First-principles data

[PBEsol] CGe3Si6 (Cm, #8), +3% [001] uniaxial strain (remark: without LO-TO splitting): highest optical phonon frequency at Γ = 608 cm-1
[PBEsol] Ba3Se4Sr3Te2 (C2, #5) (remark: without LO-TO splitting): highest optical phonon frequency at Γ = 145 cm-1
[r2SCAN+D3(BJ)] ZrS2 (R-3m), -0.5% biaxial strain in the (0001) plane (remark: without LO-TO splitting): highest optical phonon frequency at Γ = 357 cm-1; vs expt.: unstrained ZrS2 (1T trigonal, P-3m1): highest zone-centre phonon = 334 cm⁻¹ (300 K, micro-Raman spectroscopy)
[LDA] stannite CdCu2SiTe4 (I-42m, #121) (remark: without LO-TO splitting): highest optical phonon frequency at Γ = 357 cm-1
[WC] AlOY3 (Pm-3m, #221) (remark: without LO-TO splitting): highest optical phonon frequency at Γ = 434 cm-1
[r2SCAN] Li2Zn (Cmcm, #63) (remark: without LO-TO splitting): highest optical phonon frequency at Γ = 421 cm-1
[PET-MAD-S 1.6+D3(BJ) (machine-learned potential)] AlGaN3Sc (I4mm, #107) (remark: without LO-TO splitting): highest optical phonon frequency at Γ = 753 cm-1
[HSE06] Cu3Au-type GeMn3 (remark: doubtful; without LO-TO splitting): highest optical phonon frequency at Γ = 225 cm-1
[PBEsol] 2H-CuO2Y (P6_3/mmc, #194) (remark: without LO-TO splitting): highest optical phonon frequency at Γ = 730 cm-1
[PET-MAD-S 1.6 (machine-learned potential)] Mo2W5 (R-3m) (remark: without LO-TO splitting): highest optical phonon frequency at Γ = 211 cm-1
[PET-MAD-S 1.6 (machine-learned potential)] Al4BNPAs3 (Cm) (remark: without LO-TO splitting): highest optical phonon frequency at Γ = 739 cm-1
[r2SCAN+D3(BJ)] Ba4BiO8Sb (Cmmm, #65) (remark: without LO-TO splitting): highest optical phonon frequency at Γ = 705 cm-1
[MACE-MPA-0+D3(BJ) (machine-learned potential)] Au2KNaTe2 (Amm2, #38) (remark: doubtful: it relaxed to a cell whose proportions differ from the given one's by over 8%; without LO-TO splitting): highest optical phonon frequency at Γ = 202 cm-1
[r2SCAN] ordered Cs0.5Rb0.5Te (Pmc2_1, #26), biaxial ε_∥ = +2%, (001) plane (remark: without LO-TO splitting): highest optical phonon frequency at Γ = 167 cm-1
[PET-OMat-S (machine-learned potential)] Mo2NbSi8W (Pmmm, #47) (remark: without LO-TO splitting): highest optical phonon frequency at Γ = 424 cm-1
[PET-OMat-S (machine-learned potential)] PbSeTeZn (P3m1, #156) (remark: without LO-TO splitting): highest optical phonon frequency at Γ = 182 cm-1
[PBEsol] AlCoF5 (Immm, #71) (remark: without LO-TO splitting): highest optical phonon frequency at Γ = 736 cm-1
[PBEsol] AlAuC2Nb4 (P-6m2, #187) (remark: without LO-TO splitting): highest optical phonon frequency at Γ = 658 cm-1
[rVV10] CClN (Pmmn, #59), at 6 gigapascals (remark: without LO-TO splitting): highest optical phonon frequency at Γ = 2238 cm-1; vs expt.: CClN (Pmmn) at ambient pressure: highest zone-centre phonon = 2210 cm⁻¹ (polycrystal, 78 K, Raman)
[PET-OMat-S (machine-learned potential)] CoPt3 (Pm-3m), -3% biaxial strain in the (001) plane (remark: without LO-TO splitting): highest optical phonon frequency at Γ = 209 cm-1
[MACE-MPA-0 (machine-learned potential)] Mg2Y3Li (P4/mmm) (remark: without LO-TO splitting): highest optical phonon frequency at Γ = 271 cm-1
[r2SCAN] Ag2CdS4Zr (I-42m, #121) (remark: without LO-TO splitting): highest optical phonon frequency at Γ = 362 cm-1
[HSE06+D3] orthorhombic S2Si (Ibam, #72) (remark: without LO-TO splitting): highest optical phonon frequency at Γ = 637 cm-1; vs expt.: highest zone-centre phonon = 630 cm⁻¹ (bulk chain structure of edge-sharing tetrahedra, Raman)
[LDA] Al3InSb5Tl (Imm2, #44) (remark: without LO-TO splitting): highest optical phonon frequency at Γ = 326 cm-1